DFT results

PBEsol predicts that Cr3Al3C (Fd-3m) has a shear modulus G of 121 GPa and an elastic modulus (E) of 300 GPa.

r2SCAN+U gives IrNiO4 (P-421m, #113) a shear modulus G of 91 GPa and an elastic modulus (E) of 235 GPa.

r2SCAN+rVV10 gives InSb (R-3m, #166) a shear modulus G of 19 GPa and an elastic modulus (E) of 51 GPa. In the lab, InSb (F-43m) shows a shear modulus of 22.1 GPa (isotropic average of measured elastic constants). In the lab, InSb (zincblende, F-43m) shows a Young's modulus of 61.9 GPa (isotropic polycrystal average).

r2SCAN+U predicts that Pa2Ni3O8 (C2/m, #12) has a shear modulus G of 40 GPa and an elastic modulus (E) of 110 GPa.

r²SCAN predicts that Nb2OsK3O9 (P-3m1, #164) has a shear modulus G of 124 GPa and an elastic modulus (E) of 309 GPa.

r²SCAN gives YCuS2 (Pnma) a shear modulus G of 32 GPa and an elastic modulus (E) of 84 GPa.

r2SCAN+rVV10 predicts that luzonite Cu3AsS4 has a shear modulus G of 35 GPa and an elastic modulus (E) of 93 GPa. Experiment gives Cu3AsS4 (phase not stated) a shear modulus of 47.5 GPa (298 K, ultrasound) and a Young's modulus of 132 GPa (298 K).

r²SCAN gives NbCa3O6 (R-3, #148) a shear modulus G of 38 GPa and an elastic modulus (E) of 103 GPa.

r2SCAN+U predicts that V4PdO9 (P4/n, #85) has a shear modulus G of 44 GPa and an elastic modulus (E) of 108 GPa.

r²SCAN predicts that CoB (Pnma, #62) has a shear modulus G of 165 GPa and an elastic modulus (E) of 424 GPa.

r²SCAN predicts that AlCoO3 (R-3, #148) has a shear modulus G of 158 GPa and an elastic modulus (E) of 396 GPa.

r2SCAN+rVV10 gives α-SnO a shear modulus G of 29.8 GPa and an elastic modulus (E) of 73.6 GPa.

r2SCAN+U predicts that MgNiMnO4 (C2/c) has a shear modulus G of 89 GPa and an elastic modulus (E) of 222 GPa.

PBEsol predicts that MnCrTiC (P4/mmm, #123) has a shear modulus G of 137 GPa and an elastic modulus (E) of 335 GPa.

r²SCAN predicts that CoV2C2 (I4/mmm, #139) has a shear modulus G of 154 GPa and an elastic modulus (E) of 380 GPa.

r2SCAN+U predicts that V3Cu4O8 (R3, #146) has a shear modulus G of 44 GPa and an elastic modulus (E) of 118 GPa.

r²SCAN gives GaMn2Ge (P4/mmm, #123) a shear modulus G of 28 GPa and an elastic modulus (E) of 76 GPa.

r²SCAN gives RuMn (Pm-3m, #221) a shear modulus G of 112 GPa and an elastic modulus (E) of 285 GPa.

r²SCAN predicts that cubic perovskite TiCaO3 has a shear modulus G of 117 GPa and an elastic modulus (E) of 291 GPa. Experimentally, TiCaO3 (Pnma) has a shear modulus of 106 GPa (ultrasonic interferometry).

r²SCAN gives HgPbO3 (R-3, #148) a shear modulus G of 20 GPa and an elastic modulus (E) of 56 GPa.

r²SCAN gives Li6BeI8 (Fm-3m) a shear modulus G of 11 GPa and an elastic modulus (E) of 28 GPa.

r2SCAN+U gives Mo4Gd4O11 (Pbam, #55) a shear modulus G of 59 GPa and an elastic modulus (E) of 153 GPa.

r²SCAN gives VO2(M1) (P21/c) (no spin) a shear modulus G of 96.8 GPa and an elastic modulus (E) of 252 GPa.

r2SCAN+rVV10 predicts that Pd2AgNa3Te4 (Pmn21, #31) has a shear modulus G of 12 GPa and an elastic modulus (E) of 32 GPa.